Simulation summary

cuprite (cuprous oxide), (111) face, thickness t = 7.3 Å by PBEsol => ionization potential 4.9 eV [lab value: ionisation energy = 5.78 eV ((111) face, 90 K, 6 eV laser photoemission)]
tetragonal gamma-lithium aluminate(001) slab, thickness t = 7.8 Å by LDA => ionization potential 6.6 eV
Sb4S3Te3(010) slab (C2/m, #12), thickness t = 4.1 Å by PBE => ionization potential 5.2 eV
CdZn2Se3(10-10) slab (P6_3mc, #186), thickness t = 10.6 Å by PBE => ionization potential 5.5 eV
GeSiO4(010) slab (Cmmm, #65), thickness t = 12.3 Å by PBEsol => ionization potential 7.8 eV
zinc-blende CdSe (F-43m), (110) surface, 6.5 Å film by r2SCAN => ionization potential 5.9 eV [lab value: CdSe (phase not stated): ionisation energy = 6.62 eV (single crystal, (110) face, 1x1 surface)]
Al5P2As3(11-20) slab (R3m, #160), thickness t = 4.0 Å by HSE06 => ionization potential 6.3 eV
AlAs (aluminum arsenide), (110) face, thickness t = 10.1 Å by r2SCAN => ionization potential 5.6 eV [lab value: AlAs (F-43m): ionisation energy = 6 eV]
BN (boron nitride) (F-43m, #216), (110) face, thickness t = 5.1 Å by vdW-DF-cx => ionization potential 6.6 eV
Cd3SSeTe(11-20) slab (P3m1, #156), thickness t = 6.5 Å by HSE06 => ionization potential 6.1 eV
LiI (lithium iodide), (110) film, ~11 Å thick, outermost I replaced by Cl by PBEsol => ionization potential 4.8 eV
BaClBr(100) slab (P4/nmm, #129), thickness t = 4.9 Å by PBE => ionization potential 7.4 eV
zinc-blende SnC (F-43m), (110) surface, 5.3 Å film, hydrogen-capped by PBEsol => ionization potential 4.7 eV
Ga2SeS, point defect Se_{S}× in a sheet, 48-atom host supercell by PBE => ionization potential 5.5 eV
3R-tungsten disulfide (R3m, #160), sheet, 1L by LDA => ionization potential 5.9 eV [lab value: WS2 (R3m): ionisation energy = 5.74 eV (film, 1 layer)]
In2NP (Pmn21), (100) surface, 7.6 Å film by PBE => ionization potential 5.3 eV